Simulation summary

Calculations on SiHF₃ [Pnma, No. 62] with HSE06 yield a calculated Eg of 10.11 eV.
Calculations on Pb₂(SO₄)F₂ [C2/c, No. 15] with HSE06 yield a calculated Eg of 5.05 eV.
With r²SCAN, we obtain for CoMnO3 [R-3] a calculated Eg of 0.59 eV.
Calculations on ZrTiTe₄ [P2/m, No. 10] with r2SCAN+D4 yield a calculated Eg of 0.00 eV.
Calculations on TlRu(SO4)2 [R-3] with r²SCAN yield a calculated Eg of 1.00 eV.
Calculations on NaCdSb [Pnma, No. 62] with HSE06 yield a calculated Eg of 0.63 eV.
Calculations on AlOI [Pmmn, No. 59] with HSE06 yield a calculated Eg of 3.09 eV.
Calculations on Os₈IrCu [R3m, No. 160] with PBE yield a calculated Eg of 0.00 eV.
Calculations on Na₂GeO₃ [Cmc2₁, No. 36] with DD-r2SCANH with spin-orbit coupling yield a calculated Eg of 7.26 eV.
Calculations on orthorhombic LaFeO₃ [Pnma, No. 62] with r2SCAN+rVV10 yield a calculated Eg of 1.70 eV.
Calculations on CaGeF₆ [Pna2₁, No. 33] with DD-r2SCANH with spin-orbit coupling yield a calculated Eg of 12.77 eV.
With HSE06, we obtain for KScSn2S6 [C2/m] a calculated Eg of 2.44 eV.
With HSE06, we obtain for LaMgPTe [P6₃mc, No. 186] a calculated Eg of 1.45 eV.
With HSE06, we obtain for spinel HgAl₂S₄ a calculated Eg of 2.37 eV.
Calculations on POI₂Br [P1̄, No. 2] with HSE06 yield a calculated Eg of 3.11 eV.
With r2SCAN+U, we obtain for NiVO₃ [C2, No. 5] a calculated Eg of 0.89 eV.
With HSE06, we obtain for Na₂Ca₃Sb₄ [P2₁, No. 4] a calculated Eg of 0.86 eV.
With r2SCAN+U, we obtain for K₂MgCrF₆ [Pmc2₁, No. 26] a calculated Eg of 1.93 eV.
In the lab, CaSnO3 (Pnma) shows an optical gap of 4.44 eV (at an unstated temperature). With r²SCAN, we obtain for CaSnO₃ [Pnma, No. 62] a calculated Eg of 3.10 eV.
With HSE06, we obtain for ScNbF₆ [Fm3̄m, No. 225] a calculated Eg of 1.85 eV.
With r2SCAN+U, we obtain for NaMnB₂O₅ [P1̄, No. 2] a calculated Eg of 1.79 eV.
Measurements on Th3N4 (R-3m) find a band gap of 1.7 eV. Calculations on Th₃N₄ [R3̄m, No. 166] with PBE yield a calculated Eg of 1.45 eV.
With HSE06, we obtain for MgSeO₃ [Pnma, No. 62] a calculated Eg of 5.60 eV.
With HSE06, we obtain for CdVO₃Cl [C2/m, No. 12] a calculated Eg of 3.68 eV.
Calculations on TmScO₃ [R32, No. 155] with HSE06 (remark: 4f levels left out) yield a calculated Eg of 6.30 eV.
Calculations on V₂FeB₆ [P6/mmm, No. 191] with PBE yield a calculated Eg of 0.00 eV.
With HSE06, we obtain for Li₃La₃Sb₄ [I4̄3d, No. 220] a calculated Eg of 0.62 eV.
Calculations on SrMgSnS₄ [I4̄, No. 82] with PBE yield a calculated Eg of 2.38 eV.
Calculations on TlGdMg₂O₅ [Cmcm, No. 63] with r²SCAN yield a calculated Eg of 2.23 eV.
With r2SCAN+rVV10, we obtain for CsLaMnSe3 [Cmcm] a calculated Eg of 2.05 eV.
Calculations on Co₃GeSi₂ [P2₁, No. 4] with PBEsol yield a calculated Eg of 0.00 eV.
With r2SCAN+U, we obtain for Bi₂MnFeO₆ [C2/m, No. 12] a calculated Eg of 1.59 eV.